## HfZr$_{3}$ (space group P6$_{3}$/mmc)
r2SCAN results
coherence length without defects in r2SCAN: 685 nm
London penetration depth without defects in r2SCAN: 60 nm
product of λ and the phonons' mean square energy in r2SCAN: 97 meV²
logarithmic mean energy of the phonons that couple in r2SCAN: 12.3 meV

## Bi$_{2}$In$_{5}$Te (space group Cm)
r2SCAN+rVV10 results
density: 8.02 g/cm³
energy above competing phases: 45 meV/atom
cohesive energy: 2.69 eV/atom
states at Fermi level: 0.43 per eV per atom

## RhSSb (space group P2$_{1}$3)
PBEsol, with HSE06's band energies results
holes' density-of-states mass on HSE06's bands: 1.46 mₑ
weighted electron mobility, the mobility times the density-of-states mass to the power 3/2: 150 cm²/(V s)

## NaNb2Te4 (space group P3m1)
r2SCAN+rVV10 results
remark: the magnetic order is undecided
largest atomic moment: 0.13 μB
magnetisation: 0.02 T
size of the spin polarisation at Fermi level: 31 %
lead of parallel spins over the best other order: 0.0 meV per magnetic atom

## wolframite InO$_{4}$Ta (space group P2/c)
Boltzmann equation in r2SCAN results
share of the lattice thermal conductivity that is tunnelling between modes at 300 K by the Boltzmann equation in r2SCAN: 2.60 %
ratio of the best direction's lattice thermal conductivity to the worst's at 300 K by the Boltzmann equation in r2SCAN: 1.68
lattice thermal conductivity in r2SCAN at 300 K in the worst direction: 9.54 W/(m K)
mean width of the phonons, as a share of their frequency, at 300 K by the Boltzmann equation in r2SCAN: 1.42 %
mean lattice thermal conductivity at 300 K by the Boltzmann equation in r2SCAN: 12.76 W/(m K)

## FeBrCl2 (space group C2/c)
r2SCAN+U+rVV10 results
formation energy: -0.85 eV/atom

## UNi4Pt (space group F-43m), (211) surface
r2SCAN results
surface energy: 2.27 J/m2

## PtTe$_{5}$ (space group P2/m)
r2SCAN+rVV10 results
shear modulus: 25 GPa
Young's modulus: 62 GPa

## C$_{4}$HfTa$_{3}$ (space group Pm$\bar{3}$m)
r2SCAN results
spin polarisation of the current, negative for the minority spin: 0.00 %
lowest plasma frequency of any direction: 7.35 eV
highest plasma frequency of any direction: 7.35 eV
resistivity times mean free path: 8.5 10⁻¹⁶ Ω m²
resistivity times mean free path, along the best axis: 8.5 10⁻¹⁶ Ω m²
resistivity times mean free path, along the worst axis: 8.5 10⁻¹⁶ Ω m²

## Bi3FeO7 (space group P21)
r2SCAN+U results
bulk modulus: 102 GPa

## LaScS3 (space group Pnma)
DD-r2SCANH with spin-orbit coupling results
excess of the least direct gap over the band gap by DD-r2SCANH: 0.00 eV

## B$_{4}$Co$_{5}$Y$_{2}$ (space group Fmmm)
r2SCAN results
volume: 11.2 Å³/atom

## Bi2CuFeO6 (space group R3)
r2SCAN+U, for one domain at 0 K results
size of the longitudinal piezoelectric coefficient d along c: 17.4 pC/N

## TiCr2 (space group Fd-3m), (211) surface, no spin
r2SCAN results
surface energy: 3.34 J/m2

## Cd$_{2}$O$_{4}$Sn (space group Pbam)
AMSET without the carriers' screening of phonons (r2SCAN's bands fitted to HSE06's, with spin-orbit coupling) results
mobility of electrons at 900 K by AMSET: 28 cm²/(V s)
peak power factor with electrons at 900 K by AMSET: 2.8 μW/(cm K²)
Seebeck coefficient with 10¹⁹ electrons per cm³ at 900 K by AMSET: -232 μV/K
peak figure of merit with electrons at 900 K for an assumed lattice: 0.20
mobility of electrons at 900 K by AMSET along the second-best axis: 28 cm²/(V s)
rate at which polar phonons scatter electrons in the pure crystal at 900 K: 274.6 per ps

## BHfN$_{3}$Zr$_{3}$ (space group Pm$\bar{3}$m)
r2SCAN results
magnetic moment: 0.00 μB/atom

## Cl$_{4}$DyNa (space group P$\bar{1}$)
HSE06 results
remark: 4f levels left out
calculated band gap: 5.89 eV

## HgSSn (space group P2$_{1}$/m)
HSE06 results
calculated band gap: 0.78 eV

## GeHoMn (space group Pnma)
r2SCAN results
share of sunlight that a flat surface absorbs: 51 %
transmittance of daylight through a film 200 nm thick: 0.00 %
plasmonic quality −ε1/ε2 at 555 nm: 0.00
reflectance at 555 nm: 48 %

## Sc$_{2}$TeY (space group Cmcm)
r2SCAN+rVV10 results
remark: the magnetic order is undecided
magnetic moment: 0.23 μB/atom

## Hf$_{3}$MgN$_{4}$ (space group Pm$\bar{3}$m)
r2SCAN, intrinsic part, bands filled at 300 K results
spin Hall conductivity in r2SCAN with the spin along its own flow: 0 ħ/e S/cm
spin Hall conductivity in r2SCAN: -78 ħ/e S/cm

## Be2PN3 (space group Cmc21)
r2SCAN results
shear modulus: 195 GPa
Young's modulus: 456 GPa

## S$_{2}$Sn (space group Fd$\bar{3}$m)
HSE06 results
calculated least direct gap: 2.20 eV
calculated band gap with spin-orbit coupling: 2.07 eV
measured: S2Sn (CdI2 type, P-3m1): smallest direct gap 2.88 eV (single crystal, forbidden direct transitions, optical absorption); S2Sn (hexagonal, P-3m1): band gap 2.3 eV

## Fe$_{5}$Th (space group P6/mmm)
r2SCAN results
formation energy: 0.02 eV/atom

## NaNbS2 (space group P63/mmc)
r2SCAN+rVV10 results
volume: 17.7 Å³/atom
measured: volume 17.81 Å³/atom (diffraction)

## Li2NiO2 (space group P-3m1)
r2SCAN+U, Reuss's bound at 300 K results
Reuss bulk modulus at 300 K by r2SCAN+U: 114.9 GPa

## CuFeIrS$_{4}$ (space group Imma)
r2SCAN results
transmittance of daylight through a film 10 nm thick: 40 %
plasmonic quality −ε1/ε2 at 633 nm: 0.00
reflectance at 633 nm: 33 %
contrast of the reflectance between polarisations at 633 nm: 1 points
redness a* less yellowness b*: 0.0

## CaFe$_{4}$Sb$_{12}$ (space group Im$\bar{3}$)
r2SCAN results
formation energy: -0.08 eV/atom

## Hf$_{3}$P (space group P4$_{2}$/n)
r2SCAN, from the optical spectrum results
plasma energy of the free electrons: 1.73 eV

## CsO$_{3}$Pa (space group Pm$\bar{3}$m)
r2SCAN results
shear modulus: 73 GPa
Young's modulus: 187 GPa

## wurtzite GaP
r2SCAN results
lattice thermal conductivity in its best direction at 300 K by the Boltzmann equation in r2SCAN: 111.19 W/(m K)

## τ-boride B$_{6}$Hf$_{2}$Ni$_{21}$
r2SCAN results
formation energy: -0.38 eV/atom